DFT results

Formula  Symmetry  Case  Functional  Remark  Result  measured
TiN  Fm-3m  on the lattice of HfN  PBEsol  without LO-TO splitting  top zone-centre optical mode 318 cm⁻¹  -
rhodochrosite (MnCO3)  -  +1% uniaxial strain along [11-20]  PBE+U  -  calculated direct band gap 4.196 eV  -
In6AlAs7  Cm  +1.6% uniaxial strain along [100]  r2SCAN  -  volume per atom 28 Å3/atom  -
HgMnTe2  P-4m2  -  MACE-MPA-0 (machine-learned potential)  not the ground state  c44 17.58 GPa  -
Ba2YNbO6  Fm-3m  +1.5% biaxial strain in the (001) plane  HSE06@PBE  -  calculated Eg 4.8 eV  unstrained Ba2YNbO6 (Fm-3m): band gap = 3.8 eV (powder, diffuse reflectance)
Cd3HgS4  P-43m  on the lattice of Cd3HgSe4  LDA  -  calculated direct band gap 0.216 eV  -
δ-MoN  P63mc  -  r²SCAN+D3(BJ)  -  volume per atom 10 Å3/atom  volume = 10.01 Å³/atom (diffraction)
W4S5Se3  Pm  +3% biaxial strain in the (001) plane  LDA  -  conduction-band effective mass 0.42 m0  -
BiI3  P-31m  -  LDA  -  conduction-band effective mass 0.33 m0  -
MnFe3Ni12  P4/mmm  +1.6% biaxial strain in the (001) plane  PBEsol  -  volume per atom 11 Å3/atom  -
Sb3Ga2PAs4  R3m  -  PBE+D3(BJ)  doubtful: the cells may differ in a second way, such as a distortion that only some of them made, so their differences needn't come from the stated change  volume per atom 24 Å3/atom  -
NbN  I41md  -2.25% biaxial strain in the (001) plane, other dimensions held  PET-OMAD-S (machine-learned potential)  without LO-TO splitting  top zone-centre optical mode 589 cm⁻¹  -
MgO  -  -  LDA  -  calculated Eg 5.0 eV  band gap = 7.7 eV (direct, optical)
W3Re  Pm-3n  -  PBE  -  volume per atom 16 Å3/atom  -
Ta2ZrHfO8  P-4m2  -  MACE-MPA-0 (machine-learned potential)  -  heat of formation -3.1 eV per atom  -
alpha-Fe2O3  -  +1.5% biaxial strain in the (0001) plane  r2SCAN  doubtful: the run may have ended in a false, metastable or unconverged electronic or spin state  conduction-band effective mass 3.43 m0  -